Computed values

BaNi2Al9 intermetallic (P6/mmm)
functional: PBE
DOS near EF (about ±0.4 eV): 0.347 states/eV per atom

Ge2TeSe (Pmc2_1), sheet, 4 monolayers
functional: vdW-DF-cx
remark: doubtful
ionization potential (IP): 4.00 eV

gallium antimonide (I-4m2), (100)-oriented surface, thickness t = 16.3 Å
functional: PBEsol
calculated bandgap: 0.00 eV
experiment: bulk GaSb (F-43m): band gap = 0.8 eV (80 K, optical absorption edge)

MgCu2O3 (magnesium copper oxide) (Pmmn), (100)-oriented surface, thickness t = 6.0 Å
functional: PBEsol
nearest-neighbor distance averaged over all atoms: 1.879 angstrom
vertical distance between the film's topmost and bottommost nuclei: 4.170 angstrom
closest atom–atom distance: 1.815 angstrom

TaNbP2 (tantalum niobium phosphide) (Pc), (010)-oriented surface, thickness t = 4.7 Å
functional: PBE
vacuum work function: 4.75 eV

YAl2 (Fd-3m), neutral B interstitial, 24-atom cell
functional: PBEsol
DOS near EF (about ±0.4 eV): 0.423 states/eV per atom

Sn4Ge5Si5 (P1), neutral Li in an interstitial position, supercell size: 28 atoms
functional: r²SCAN
remark: doubtful
DOS near EF (about ±0.4 eV): 0.160 states/eV per atom

LaRhSi3 (I4mm)
functional: LDA
remark: doubtful: the average over energy may be far from the value at the Fermi level itself, and can even change the other way
DOS near EF (about ±0.4 eV): 0.335 states/eV per atom

Mo4S3Se2Te3 (P3m1), Fe dopant on a Mo site (site 2 of 4), 1 in every 12 substituted
functional: r2SCAN+rVV10
remark: doubtful: it includes the strain energy of another functional's geometry
energy of substitution: 2.24 eV

nitratine (NaNO3) (R-3c), Si substituting for N, 1 in 6
functional: SevenNet-0 (machine-learned potential)
energy of substitution: -3.95 eV

rock-salt hafnium carbide
functional: RPBE
remark: doubtful: it includes the strain energy of another functional's geometry
ΔEf: -1.01 eV per atom
experiment: formation enthalpy = -208 kJ/mol, or -1.078 eV/atom (298 K)

HfZrPtS6 (hafnium zirconium platinum sulfide), neutral Hf-on-Pt antisite defect in a sheet, supercell size: 36 atoms
functional: r2SCAN+rVV10
ionization potential (IP): 6.63 eV